With DFT (r2SCAN), we obtain for a LuTeH(11-20) slab (P-6m2, no. 187) (film 3.9 angstroms in thickness) a conduction band minimum below the vacuum level of 4.83 eV.
Calculations on a Sc2NS(11-20) slab (P6_3/mmc, no. 194) (film 8.3 angstroms in thickness) with hybrid DFT (HSE06) yield a vacuum work function of 2.69 eV.
With r²SCAN+rVV10, we obtain for Sb substituting for Sn in SnPt2S4Se2 (P3m1) (1 in 4) (remark: doubtful: it includes the strain energy of another functional's geometry) a substitution energy E_sub of 1.08 eV.
Calculations on a neutral Ir vacancy in IrBiO4 (P-1) (36-atom cell, from the pure elements) with DFT (r2SCAN) (remark: doubtful) yield an energy of formation of 5.98 eV.
Calculations on a neutral In-on-Ga antisite (site 1 of 2) in In2GaSe2S (P3m1) (36-atom cell, from the pure elements) with vdW-DF-cx (remark: doubtful: it includes the strain energy of another functional's geometry) yield an energy of formation of 0.14 eV.
Calculations on Ta2RuCoSi2 (R-3m) with rev-vdW-DF2 yield a mean density of states in a window of roughly ±0.4 eV centred on E_F of 0.695 states/eV per atom.
Calculations on FeSbTe (Pnma, no. 62) with DFT (LDA) (remark: not the ground state) yield a magnetic moment per atom of 0.63 μB per atom.
Calculations on orthorhombic VInO4 with hybrid DFT (HSE06) yield a unit-cell edge length a of 5.718 Å, a lattice parameter b of 8.581 Å and a lattice constant c of 6.663 Å. In experiments on VInO4 (Cmcm), a = 5.765, b = 8.542, c = 6.592 Å (diffraction, on the paper's own axes).
With hybrid DFT (HSE06), we obtain for cubic WO3 a calculated largest gap near E_F of 1.636 eV and a calculated HOMO-LUMO energy gap ΔE_HL of 1.636 eV. Measurements on WO3 (phase not stated) find a band gap of 2.8 eV (orthorhombic).
Calculations on an AgNa2Cl3(110) slab (I4/mmm, no. 139) (film 11.1 angstroms in thickness) with N12-SX (remark: doubtful: it includes the strain energy of another functional's geometry) yield a γ_surf of 0.15 J/m2.
With hybrid DFT (HSE06), we obtain for Se_I in BiRaO2I (Cmcm, no. 63) (1/8 substitution) a substitution energy E_sub of 2.15 eV.
With DFT-PBEsol, we obtain for Ce2Na3C4O12F (P6_3/mmc, no. 194) a magnetic moment per atom of 0.09 μB per atom.
Calculations on Na3LiCa4Tl4Sn4 (P-43m) with optB88-vdW (remark: doubtful: it includes the strain energy of another functional's geometry) yield a formation energy of -0.44 eV/atom.
With DFT-PBEsol, we obtain for MoHfSi (P-62m, no. 189) a mean density of states in a window of roughly ±0.4 eV centred on E_F of 0.856 states/eV per atom.
With r²SCAN+D3(BJ), we obtain for neutral V_S (site 2 of 5) in ordered Hf0.8Ti0.2S2 (P-3m1, no. 164) (cell size N_atoms = 45) a net magnetic moment of the simulation cell (spin only) of 1.973 μB and a largest single-site spin moment (m_max) of 0.535 μB.
Calculations on the (100) surface of MgGa2SiAs4 (I-42m) (8.7 Å film) with DFT (r2SCAN) yield a γ_surf of 1.30 J/m2.